Calculated properties

Q: What does GGA-PBEsol give for nickeline (nickel arsenide)?
A: The electronic density of states near the Fermi level (within about 0.2 eV) is 0.554 states/eV per atom and the average v_F is 5.888 10⁵ m/s.

Q: What does PET-MAD-S 1.6 (machine-learned potential) give for CCa2Si3 [R32] (-1.2% uniaxial strain along [1-100])?
A: The strain energy E_s is 0.649 meV/atom and the axial stress under uniaxial loading (tensile positive) is -1.026 GPa.

Q: What does GGA-PBEsol give for GeMoTi [P-62m]?
A: The electronic density of states near the Fermi level (within about 0.2 eV) is 0.877 states/eV per atom.

Q: What does SevenNet-0 (machine-learned potential) give for ordered PbZr0.5Ti0.5O3 [R3m]?
A: The average volume per atom is 14.0 Å3/atom.

Task: estimate the LAK result for Al2BiLaO6 [P4/mmm] (remark: doubtful).
Answer: directionally averaged hole effective mass (harmonic mean) 1.271 m_e

Task: estimate the GLLB-SC result for Ge2Te5Y2 [P-3m1].
Answer: directionally averaged hole effective mass (harmonic mean) 1.949 m_e

Q: What does DFT-LDA give for Ge2HfO6Si [I4mm] (at 6 GPa)?
A: The directionally averaged hole effective mass (harmonic mean) is 0.611 m_e.

Task: estimate the GGA-PBEsol result for MoO9W2 [P-3m1] (+0.8% uniaxial strain along [0001]).
Answer: mean ε_trans -0.295 %

Q: What does PET-OMAD-S (machine-learned potential) give for ordered WGe0.5Si0.5Te4 [Pmmm]?
A: The frequency of the lowest Γ-point optical mode (negative values denote imaginary frequencies) is -61.28 cm⁻¹.

Q: What does GGA-PBEsol give for VWC2 [Pmm2]?
A: The electronic density of states near the Fermi level (within about 0.2 eV) is 0.737 states/eV per atom and the average v_F is 2.959 10⁵ m/s.

Task: estimate the MACE-MPA-0 (machine-learned potential) result for CsCl-type RuTi (+2.4% biaxial strain in the (111) plane).
Answer: strain energy E_s 16.39 meV/atom and avg. in-plane stress (+ = tension) 7.256 GPa

Q: What does GW (G0W0@PBE) give for NaCl-type strontium telluride (+0.8% biaxial strain in the (001) plane)?
A: The theoretical min. direct gap is 3.518 eV.
As measured, unstrained SrTe (Fm-3m) has a smallest direct gap of 3.6 eV (optical spectroscopy).

Task: estimate the GGA-PBEsol result for H6Mg2Os [Fm-3m] (+3% biaxial strain in the (111) plane, other dimensions held).
Answer: frequency of the lowest Γ-point optical mode (negative values denote imaginary frequencies) 120.8 cm⁻¹, mean clamped-ion dielectric constant 5.152, isotropically averaged refractive index n(λ → ∞) 2.270 and n_e − n_o -0.009

Q: What does r2SCAN+rVV10 give for ordered W0.5Mo0.5O3 [Pmn2_1] (+2% biaxial strain in the (010) plane, other dimensions held)?
A: The directionally averaged hole effective mass (harmonic mean) is 1.912 m_e, the strain energy E_s is 9.338 meV/atom and the avg. in-plane stress (+ = tension) is 6.139 GPa.

Q: What does GGA-PBEsol give for spinel cobalt rhodite (+2% biaxial strain in the (001) plane, other dimensions held) (remark: doubtful: the gap is so narrow that the bands may be inverted)?
A: The effective mass of electrons is 0.40 m_e.

Q: What does DFT-LDA give for WReSe4 [P-6m2] (remark: doubtful: it includes the strain energy of another functional's geometry)?
A: The formation energy per atom is -0.35 eV per atom.

Task: estimate the GGA-PBEsol result for CuMg14MnO16 [P4/mmm].
Answer: unit-cell parameter a 8.465 Å, cell parameter along the c axis 4.196 Å, D_calc 3.947 g cm⁻³ and average nearest-neighbor distance 2.083 Å

Q: What does GGA-PBEsol give for InNa2Sn [P6_3/mmc]?
A: The electronic density of states near the Fermi level (within about 0.2 eV) is 0.509 states/eV per atom.

Task: estimate the GFN1-xTB (tight binding) result for rutile titanium dioxide [P4_2/mnm] (+1% biaxial strain in the (001) plane, other dimensions held).
Answer: theoretical band-gap energy 1.51 eV
As measured, unstrained TiO2 (rutile, P42/mnm) has a band gap of 3.0 eV (bulk).

Task: estimate the WC+SOC result for ordered Sn0.625Ge0.375 [Cm] (Cm order with 75% unlike pairs).
Answer: theoretical band-gap energy 0.00 eV

Task: estimate the r²SCAN result for Cd7SSeTe5 [Cm].
Answer: average volume per atom 32.7 Å3/atom

Q: What does DFT-LDA give for Ruddlesden-Popper O4Sr2Zr [I4/mmm] (-2.4% uniaxial strain along [001]) (remark: doubtful)?
A: The directionally averaged hole effective mass (harmonic mean) is 1.473 m_e.

Task: estimate the r²SCAN result for O5TiW [Pm] (+2% biaxial strain in the (001) plane).
Answer: unit-cell parameter a 6.267 Å, lattice constant b 3.782 Å, cell parameter along the c axis 7.271 Å, D_calc 6.015 g cm⁻³, average nearest-neighbor distance 1.877 Å and shortest bond length from Ti to its first coordination sphere 1.895 Å

Q: What does GGA-PBEsol give for alpha-boron [R-3m]?
A: The theoretical min. direct gap is 1.664 eV.
Experimentally, B (amorphous) has a smallest direct gap of 2.08 eV (298 K, onset of direct absorption, tentative assignment, 0.37 um film, optical absorption).

Task: estimate the GGA-PBEsol result for GaP [F-43m] (on the lattice of GaAs).
Answer: incompressibility 46 GPa
Measurements on unstrained GaP (zincblende, F-43m) find a bulk modulus of 87.4 GPa (EXAFS).

Q: What does GGA-PBEsol give for AsMg3P [Pmm2] (+1.5% biaxial strain in the (010) plane)?
A: The frequency of the lowest Γ-point optical mode (negative values denote imaginary frequencies) is 103.0 cm⁻¹.

Task: estimate the AM05 result for thorium dodecaboride (ThB12) [Fm-3m].
Answer: formation energy per atom -0.27 eV per atom

Q: What does r²SCAN give for Mg6O7Zn [R-3m] (+2% uniaxial strain along [11-20])?
A: The cell parameter along the c axis is 50.92 Å, the D_calc is 4.048 g cm⁻³, the average nearest-neighbor distance is 2.090 Å, the shortest bond length from Zn to its first coordination sphere is 2.105 Å, the longest Zn bond length in the first coordination shell is 2.155 Å and the mean ε_trans is -0.377 %.

Task: estimate the GGA-PBE result for orthorhombic perovskite cadmium metastannate.
Answer: formation energy per atom -1.40 eV per atom

Task: estimate the GFN1-xTB (tight binding) result for wurtzite boron arsenide [P6_3mc] (remark: without LO-TO splitting).
Answer: highest Γ-point phonon frequency 709 cm⁻¹
In the lab, BAs (zinc blende, F-43m) shows a highest zone-centre phonon of 698 cm⁻¹ (single crystal, 294 K, Raman spectroscopy).

Task: estimate the GGA-PBEsol result for rhombohedral double perovskite Ba2BiO6Ta (-1.5% biaxial strain in the (10-10) plane).
Answer: average volume per atom 15.4 Å3/atom

Task: estimate the PBE+D3(BJ) result for NbS2 [R-3m].
Answer: frequency of the lowest Γ-point optical mode (negative values denote imaginary frequencies) 227.0 cm⁻¹